DFT results

tetragonal K2CaCdSb2 in P-4m2, #115 by r2SCAN+rVV10+SOC (remark: doubtful) -> directional harmonic mean hole mass ⟨1/m_h*⟩⁻¹ 0.340 mₑ
tetragonal Rb2PbF2Cl2 in I4/mmm, #139 by AM05 (remark: doubtful: it includes the strain energy of another functional's geometry) -> ΔH_f -2.08 eV/atom
tetragonal AuCuGa2Te4 in I-42m, #121 by hybrid DFT (HSE06) -> ΔH_f -0.36 eV/atom
monoclinic NbSe2 in C2/m, #12 by rVV10 -> atomic volume 22.6 Å^3/atom; vs experimental value: NbSe2 (P-6m2): volume 21.56 Å³/atom (diffraction)
SrMo2Si2C in P4/mmm, +2.4% shear strain between [100] and [001] by hybrid DFT (HSE06) -> density of electronic states g(E) within roughly 0.2 eV on either side of the Fermi level 0.275 states/eV per atom, strain energy E_s 2.819 meV/atom, tangential stress 2.309 GPa
TaRuPtPd in Pmmm by DFT (r2SCAN) -> ΔH_f -0.50 eV/atom
hexagonal BaAgP in P6_3/mmc, #194 by DFT (r2SCAN) -> computed bandgap 0.39 eV
cubic Y6InBiCO in F-43m, #216 by DFT (PBEsol) -> density of electronic states g(E) within roughly 0.4 eV on either side of the Fermi level 0.623 states/eV per atom, Voigt–Reuss–Hill shear modulus 52.32 GPa, isotropic Young's modulus in the Voigt–Reuss–Hill (VRH) scheme 130.2 GPa, maximum zone-centre phonon frequency ω_max of the modelled cell 468.2 1/cm, excess enthalpy over a mechanical mixture of Fm-3m Y6InBiO2 and Fm-3m Y6InBiC2 -22.42 meV/atom, ν_H 0.244
monoclinic Rb2SnF2Cl4 in C2/m, #12 by DFT (PBEsol) -> lowest optical phonon frequency at Γ (imaginary shown as negative) -41.04 1/cm, mean high-frequency relative permittivity 2.565, zero-frequency electronic refractive index (directional average) 1.601
W2Rh3Zn in P4/mmm by DFT (PBEsol) -> C33 363.0 GPa, C44 164.0 GPa, direction-averaged Drude plasma frequency 6.244 eV, unscreened plasma energy in the basal plane 6.590 eV, Drude plasma energy ħω_p along the c axis 5.489 eV, orientationally averaged ρλ figure of merit 8.214 10⁻¹⁶ Ω m²
orthorhombic ZrGe in Cmcm, #63 by optB88-vdW -> atomic volume 19.2 Å^3/atom
monoclinic HfTiGe2O8 in Cm, #8 by DFT (PBEsol) -> lowest optical phonon frequency at Γ (imaginary shown as negative) 97.17 1/cm
Mg2PdAuAl in C2/c by DFT (r2SCAN) -> mean interatomic distance between palladium and its 10 nearest neighbouring atoms 2.770 Å, mean interatomic distance between gold and its 10 nearest neighbouring atoms 2.778 Å
CrB-type YSi by PET-MAD-S 1.6 (machine-learned potential) -> atomic volume 21.7 Å^3/atom
hexagonal AgYAl in P6_3/mmc, #194 by MACE-MPA-0 (machine-learned potential) (remark: without LO-TO splitting) -> top zone-centre optical mode 255 1/cm
rhombohedral Sc4Al3N7 in R3m, #160 by DFT (r2SCAN) -> static ε_r 34.2